Within TASK, PtHgF6 (R-3) (remark: doubtful) is found to have a hole mass (harmonic mean over directions) of 3.093 m_e.
Within LDA, KPbIrH6 (F-43m) (remark: without LO-TO splitting) is found to have a top optical phonon of 1989 cm⁻¹.
Within HISS, CdHg3Te2Se2 (C2) is found to have a volume of 31.5 Å³ per atom.
Within PET-OMat-S (machine-learned potential), Nb2AlC (R-3m) is found to have a volume of 15.0 Å³ per atom.
Within r²SCAN+rVV10, MnPt3Ga2 (P-3m1) (remark: not the ground state) is found to have an energy of formation of -0.66 eV per atom.
ZrTa2Ru6In3 (Cmmm) was studied in r²SCAN, where its volume equals 16.3 Å³ per atom.
FeAl (Cmcm) was studied in r²SCAN+rVV10, where its volume equals 12.9 Å³ per atom. In the lab, FeAl (Pm-3m) shows a volume of 12.32 Å³/atom (diffraction).
Within PBEsol, Sn3Cd2HgTe6 (P3m1) is found to have a theoretical band gap of 0.15 eV.